First-principles data

Task: estimate the HSE06 result for triclinic K₄TeO₄ (space group P-1).
Answer: calculated E_g^dir 3.15 eV

Task: estimate the HSE06 result for tetragonal ordered Ba₀.₅Ca₀.₅Te₂ (space group P4/nbm).
Answer: calculated E_g^dir 1.51 eV, calculated E_g^SOC 0.82 eV, crystal density 5.44 g/cc and E_hull (compound itself excluded from the hull) 24 meV per atom

Task: estimate the HSE06 result for AsSe2 (space group C2).
Answer: calculated E_g^dir 2.18 eV

Q: What does HSE06 give for Y2W2O7 (space group R3m)?
A: The calculated E_g^dir is 0.15 eV.

Q: What does HSE06 give for tetragonal FeCa₂O₃Br (space group P4/nmm)?
A: The calculated E_g^dir is 3.91 eV and the calculated E_g^SOC is 3.87 eV.

Q: What does HSE06 give for orthorhombic Ag₅CsS₃ (space group Pmma)?
A: The calculated E_g^dir is 0.91 eV.

Task: estimate the HSE06 result for monoclinic NiMg₅O₆ (space group C2/m).
Answer: calculated E_g^dir 5.70 eV

Q: What does HSE06 give for huntite-type GdGa₃B₄O₁₂?
A: The calculated E_g^dir is 6.96 eV.

Q: What does HSE06 give for rhombohedral Cr₂Ra₃Se₆ (space group R-3c)?
A: The calculated E_g^dir is 1.71 eV.

Task: estimate the HSE06 result for tetragonal BeHg₃Te₄ (space group I-42m).
Answer: calculated E_g^dir 0.87 eV

Task: estimate the HSE06 result for wurtzite ZnTe (space group P6₃mc).
Answer: calculated E_g^dir 2.18 eV, calculated E_g^SOC 1.87 eV, crystal density 5.51 g/cc and E_hull (compound itself excluded from the hull) 6 meV per atom
In the lab, ZnTe (P63mc) shows a band gap of 2.3 eV (nanostructure, micro-photoluminescence of single nanowires at room temperature). In the lab, ZnTe (cubic, F-43m) shows a density of 5.636 g/cm³ (single crystal, 298 K).

Task: estimate the r2SCANh result for monoclinic ZnSrB₂O₅ (space group C2).
Answer: calculated E_g^dir 5.70 eV, crystal density 3.99 g/cc and E_hull (compound itself excluded from the hull) 26 meV per atom